ScAlSi (space group Cmcm) was studied in PET-OMat-S (machine-learned potential) (remark: without LO-TO splitting), where its top zone-centre optical mode equals 375 cm^-1. Within r²SCAN, tetragonal Sn1 V2 (space group I4/mmm, no. 139) (P = 6 GPa) (remark: without LO-TO splitting) is found to have a top zone-centre optical mode of 286 cm^-1. Within r²SCAN, CaAg2In (space group P4/mmm) (remark: without LO-TO splitting) is found to have a top zone-centre optical mode of 197 cm^-1. tetragonal lutetium orthoarsenate (space group P4/nbm, no. 125) was studied in GGA-PBEsol (remark: without LO-TO splitting), where its top zone-centre optical mode equals 788 cm^-1. Measurements on LuAsO4 (I41/amd) find a highest zone-centre phonon of 905 cm⁻¹ (polarised Raman).